DFT results

FePd (Pm-3m) by GGA-PBEsol (remark: not the ground state) → net magnetic moment μ 1.72 μ_B/atom; vs experiment: FePd (alloy, Fm-3m): saturation moment per atom 1.685 μB (magnetic induction)
VSSe (P-6m2), +1% biaxial strain in the (0001) plane by LDA → net magnetic moment μ 0.18 μ_B/atom
FeAu7 (I4/mmm), +2% uniaxial strain along [110] by GGA-PBEsol → net magnetic moment μ 0.00 μ_B/atom
Ba2FeNbO6 (P4/mmm), +3% uniaxial strain along [100], other dimensions held by GGA-PBEsol (remark: not the ground state) → net magnetic moment μ 0.41 μ_B/atom
fcc CoH by HSE → net magnetic moment μ 0.77 μ_B/atom
CaBi2V2O9 (Aea2) by PBE+U → net magnetic moment μ 0.00 μ_B/atom
CoAgNi2 (P6/mmm), on the lattice of CoAgCu2 by GGA-PBEsol → net magnetic moment μ 0.81 μ_B/atom
Ti3VO8 (C2/m), -1.5% biaxial strain in the (100) plane by PW91+U → net magnetic moment μ 0.08 μ_B/atom
MgCd2Co3O6 (P3m1) by GGA-PBE → net magnetic moment μ 0.76 μ_B/atom
L11 CuNi by PW91 → net magnetic moment μ 0.00 μ_B/atom
Co7Ge4 (P-6m2), +1.5% biaxial strain in the (0001) plane by LDA → net magnetic moment μ 0.22 μ_B/atom
LaCoIn3Ga (Cmcm) by GGA-PBE → net magnetic moment μ 0.00 μ_B/atom